C12H9BrN2 (P-1): calculated and measured properties

### Volume
| source | value | notes |
|---|---|---|
| r2SCAN+rVV10 | 10.29 Å³/atom | calculated |
| experiment | 10.86 Å³/atom | 293 K, diffraction |
| experiment | 11.11 Å³/atom | 293 K, diffraction |